compound  symmetry  system  functional  average volume per atom [Å³ per atom]  experiment
Li2BaTa2O7  I4/mmm  uniaxial strain ε = +0.75% along [110]  GGA-PBEsol  12.0  -
FeGa2  P4/mmm  -  GGA-PBE  14.8  -
cubic BaTiO3  Pm-3m  -  GGA-PBEsol  12.6  volume 12.87 Å³/atom (diffraction)
Sn2PtTe6  P-3m1  -  PBE+D3(BJ)  27.9  -
geikielite (MgTiO3)  R-3  -  r²SCAN+D3(BJ)  10.1  volume 10.26 Å³/atom (diffraction)
PdAu2In3  R3m  at 4 GPa  PET-OMat-S (machine-learned potential)  22.0  -
KGd2CuSe4  Cmcm  -  PBE+U  26.8  -
Hf2CN  R-3m  (11-20) in-plane biaxial strain of +3%  r²SCAN  12.5  -
Cd3STe2  Cm  at 1 GPa  PET-MAD-S 1.6+D3(BJ) (machine-learned potential)  30.4  -
10H-ZnS  P63mc  started as P63mc (form 1)  PET-OMat-S (machine-learned potential)  20.2  volume 19.76 Å³/atom (10-layer polytype, diffraction)
Ti2SiGeO8  Immm  (001) in-plane biaxial strain of +0.5%  rigid-ion Morse (force field)  9.7  -
BaCdSb2  I4/mmm  -  GGA-PBEsol  32.0  -
BiSbSeTe2  Cm  -0.8% uniaxial strain along [100]  PBE+D3(BJ)  30.7  -
WMoSe2Te2  P3m1  -  rev-vdW-DF2  22.9  -
TiVGeSi3  C2  -  GGA-PBE  13.9  -
stishovite (SiO2)  P42/mnm  -  BKS (force field)  7.6  volume 7.79 Å³/atom (diffraction)
BaAlBO3F2  P-62c  uniaxial strain ε = -1.5% along [0001]  PET-OMAD-S+D3(BJ) (machine-learned potential)  11.5  unstrained BaAlBO3F2 (P63/m): volume 12.12 Å³/atom (diffraction)
PtAu  Pm-3m  -  PET-MAD-S 1.6 (machine-learned potential)  16.6  -
Bi2InGaO6  P-6m2  at 3 GPa  WC  14.4  -
NaLiClBr  R3m  -  MACE-MPA-0 (machine-learned potential)  22.2  -
L1₁-ordered PtCu  -  (0001) in-plane biaxial strain of +1%  GGA-PBE  14.2  -
antiperovskite Fe3RhN  -  (001) in-plane biaxial strain of +0.5%  MACE-MPA-0 (machine-learned potential)  11.5  -
RuCoNiAl  F-43m  -  PET-OMat-S (machine-learned potential)  12.3  -
WSnS4  Imma  (001) in-plane biaxial strain of -1%  GGA-PBEsol  22.0  -
GeSi3C4  P3m1  uniaxial strain ε = -1.5% along [0001]  GGA-PBEsol  10.6  -
CuAu-ordered GaAlAs2  P-4m2  -  GGA-PBE  23.7  -
PbBi  P4/mmm  -  optB88-vdW  33.1  -
ZnGe4S5  I4/mmm  at 6 GPa  WC  17.6  -
AuSn  Pm-3m  -  r²SCAN  21.7  AuSn (P63/mmc): volume 22.35 Å³/atom (diffraction)
HfSi5C4Ge2  Pmm2  -  GGA-PBE  14.4  -
CaF2-type cobalt disilicide  -  -  LDA  12.2  volume 12.87 Å³/atom (diffraction)
BiAsSe4  Cm  -  SCAN  27.1  -